lanthanum vanadate (space group P4/nbm, no. 125); r2SCAN; hydrostatic pressure coefficient of the energy gap 1.7 meV/GPa; calculated V(dE_g/dV) -0.22 eV; calculated direct band gap deformation potential ∂E<sub>g</sub>,dir/∂ln V -0.45 eV; modulus of hydrostatic compression 130 GPa; vs expt.: LaVO4 (P21/c): bulk modulus = 99 GPa (equation of state)
KLuP2O7 (space group P21/c); r2SCAN; hydrostatic pressure coefficient of the energy gap 85.5 meV/GPa; calculated V(dE_g/dV) -3.03 eV; modulus of hydrostatic compression 35.4 GPa
γ-manganese sulfide (space group P6<sub>3</sub>mc, no. 186); r2SCAN; hydrostatic pressure coefficient of the energy gap -60.3 meV/GPa; calculated V(dE_g/dV) 3.61 eV; calculated direct band gap deformation potential ∂E<sub>g</sub>,dir/∂ln V 3.55 eV; d ln M/d ln V 0.24; modulus of hydrostatic compression 59.9 GPa; vs expt.: MnS (alabandite, Fm-3m): bulk modulus = 81 GPa (isothermal, static compression)
NaEuMo2O8 (space group I-4); r2SCAN; hydrostatic pressure coefficient of the energy gap 45.9 meV/GPa; calculated V(dE_g/dV) -3.55 eV; calculated direct band gap deformation potential ∂E<sub>g</sub>,dir/∂ln V -3.55 eV; d ln M/d ln V 0.14; modulus of hydrostatic compression 77.3 GPa
SrGa2Si2O8 (space group C2/c); r2SCAN; hydrostatic pressure coefficient of the energy gap 37.1 meV/GPa; calculated V(dE_g/dV) -3.10 eV; calculated direct band gap deformation potential ∂E<sub>g</sub>,dir/∂ln V -3.34 eV; modulus of hydrostatic compression 83.7 GPa
MgHfN<sub>2</sub> (space group I4<sub>1</sub>/amd, no. 141); r2SCAN; hydrostatic pressure coefficient of the energy gap -13.1 meV/GPa; calculated V(dE_g/dV) 2.64 eV; calculated direct band gap deformation potential ∂E<sub>g</sub>,dir/∂ln V 2.64 eV; modulus of hydrostatic compression 201 GPa
BaNb2O6 (space group P-31m); r2SCAN; hydrostatic pressure coefficient of the energy gap 5.2 meV/GPa; calculated V(dE_g/dV) -0.41 eV; calculated direct band gap deformation potential ∂E<sub>g</sub>,dir/∂ln V -0.38 eV; modulus of hydrostatic compression 80.3 GPa
Ca<sub>4</sub>SnS<sub>5</sub> (space group I4, no. 79); r2SCAN; hydrostatic pressure coefficient of the energy gap -119 meV/GPa; calculated V(dE_g/dV) 6.88 eV; calculated direct band gap deformation potential ∂E<sub>g</sub>,dir/∂ln V 4.93 eV; modulus of hydrostatic compression 58.0 GPa